Simulation summary

[SevenNet-l3i5 (machine-learned potential)] CoPtNi2Si4 [Pm], uniaxially strained by +2% along [001]: strain energy E_s = 1.365 meV atom⁻¹, uniaxial stress (tension positive) = 1.730 GPa
[TPSS] IrNb [P4/mmm]: density of states N(E) averaged over approximately E_F ± 0.4 eV = 0.801 states/eV per atom
[MACE-MPA-0 (machine-learned potential)] Li2PdO2 [Immm], -0.75% uniaxial strain along [010]: atomic volume = 10.8 Å^3/atom; vs expt.: unstrained Li2PdO2 (Immm): volume = 10.41 Å³/atom (diffraction)
[PBEsol] Pb2RuTiO6 [I4/m], on the lattice of Pb2RuSnO6: net spin moment = 0.20 μB/atom